First-principles data

| compound | space group | system | functional | remark | result | experimental value |
|---|---|---|---|---|---|---|
| tetragonal VRh2Ga | I4/mmm, tetragonal | - | DFT (PBEsol) | - | volume 13.4 Å³/atom | - |
| orthorhombic PbSnMgTe3 | Imm2, orthorhombic | - | r2SCAN meta-GGA | - | volume 31.4 Å³/atom | - |
| P4Te3 | R-3m | - | DFT (PBEsol) | doubtful: it relaxed to a cell whose proportions differ from the given one's by over 8% | calculated band gap 0.00 eV | - |
| Cd3Zn5S4Se4 | P3m1 | at 6 GPa | DD-PBE0 | - | calculated smallest direct gap 2.042 eV | - |
| monoclinic KTlO | C2/m, monoclinic | under uniaxial strain of +0.8% in the [100] direction | vdW-DF | - | volume 25.9 Å³/atom | unstrained KTlO (C2/m): volume = 23.41 Å³/atom (diffraction) |
| Bi2S2Te | I4/mmm | - | SevenNet-0 (machine-learned potential) | doubtful: the cell is unstable against strain in DFT | elastic constant C11 63.04 GPa; elastic constant C12 56.63 GPa; elastic constant C13 35.89 GPa; elastic constant C33 85.87 GPa; elastic constant C44 -3.86 GPa | - |
| monoclinic PbSi4O9 | C2, monoclinic | - | SG4 | doubtful | hole mass (harmonic mean over directions) 2.510 m_e | - |
| trigonal InAl5As4Bi2 | P3m1, trigonal | - | PET-OMAD-S (machine-learned potential) | - | formation energy -0.17 eV/atom | - |
| orthorhombic Ti3Co2Si3 | Cmcm, orthorhombic | under uniaxial strain of +2.4% in the [010] direction | r2SCAN meta-GGA | - | longest distance from Co to its first shell of neighbours 2.330 Å; mean transverse strain -0.683 % | - |
| triclinic C7H10Se5 | P1, triclinic | - | GAM | doubtful: it includes the strain energy of another functional's geometry | formation energy 0.06 eV/atom | - |
| orthorhombic PdPtB | Pmn2_1, orthorhombic | - | HSE06 hybrid DFT | - | density of states within about 0.4 eV of the Fermi level 0.199 states/eV per atom | - |
| orthorhombic B3P2As | Pmm2, orthorhombic | - | GFN1-xTB (tight binding) | - | hole mass (harmonic mean over directions) 0.222 m_e; shear modulus (Hill average) 132.7 GPa; Young's modulus (Hill average) 311.5 GPa; Poisson's ratio (Hill average) 0.174; Vickers hardness (empirical estimate) 20.04 GPa | - |